DFT-PBE gives In2Sc5N7 [R-3m, no. 166] (biaxially strained by +1.5% in the (0001) plane) an average electron effective mass of 0.52 m_0.
vdW-DF-C09 predicts that CuAu-I ordered GaInAs2 (biaxially strained by +1.5% in the (001) plane) has a calculated bandgap of 0.00 eV. In experiments on Ga0.5In0.5As (alloy, F-43m), the band gap is 0.72 eV (polycrystal, 300 K, direct, n = 5e16 to 2.5e18 cm-3, photoconductivity).
DFT-PBEsol predicts that B2 ScCu [Pm-3m] has a volume of 16.4 Å^3/atom. Measurements on it find a volume of 17.26 Å³/atom (diffraction).
PET-MAD-S 1.6 (machine-learned potential) predicts that TaCo3Li2O8 [R-3m, no. 166] (uniaxial strain ∥ [0001]: -2%) has an E_strained − E_unstrained of 2.617 meV atom⁻¹ and a stress along the uniaxial loading direction (positive for tension) of -4.413 GPa.
DFT (r2SCAN) gives NbLiOH3 [P-1, no. 2] (remark: doubtful: it includes the strain energy of another functional's geometry) a formation energy from the elements of -0.72 eV/atom.
DFT-PBEsol predicts that HgSiBi2 [P3m1, no. 156] (lattice fixed to that of CdSiBi2) has a mean density of states in a window of roughly ±0.2 eV centred on EF of 0.513 states/eV per atom and a mean carrier speed at the Fermi energy of 4.636 10⁵ m/s.
PET-OMat-S (machine-learned potential) gives PtRu2Co3Si3 [Amm2, no. 38] a formation energy from the elements of -0.28 eV/atom.
DFT-PBEsol gives CdMnSSe [Cm] a min. S–1NN distance of 2.376 Å and a longest S–neighbour distance in the first coordination sphere of 2.546 Å.
DFT-PBEsol predicts that Al4CuAu [I422, no. 97] (uniaxial strain ∥ [001]: +1%) has a volume of 16.1 Å^3/atom.
SevenNet-0 (machine-learned potential) gives Mg2PBr [R3m] (-1% biaxial strain in the (11-20) plane) an E_strained − E_unstrained of 0.599 meV atom⁻¹ and a mean in-plane stress σ∥ (positive = tensile) of -0.353 GPa.
SevenNet-l3i5 (machine-learned potential) gives YGaIn2N4 [I-4, no. 82] a lowest zone-center optical phonon frequency (negative if imaginary) of 123.4 cm-1.
MACE-MPA-0 (machine-learned potential) predicts that ScRuBi2O6 [R3, no. 146] has a lowest zone-center optical phonon frequency (negative if imaginary) of 63.11 cm-1.
DFT-PBEsol predicts that HfZrO4 [Pmmn] (at 1.5 GPa) has a cell length a of 3.562 Å, a unit cell dimension b of 3.562 Å, a c-axis length of 10.27 Å, a mass density of 8.505 g/cm^3, an average nearest-neighbor distance of 2.067 Å and a min. Hf–1NN distance of 2.061 Å.
PET-OMAD-S (machine-learned potential) gives MoTaGeSi3 [Amm2, no. 38] (biaxially strained by -1.5% in the (001) plane) a volume of 13.9 Å^3/atom.
DFT-PBEsol predicts that ilmenite lithium niobate (remark: doubtful) has an average electron effective mass of 2.27 m_0.
MACE-MPA-0 (machine-learned potential) gives Heusler MnCo2Sb a volume of 13.5 Å^3/atom.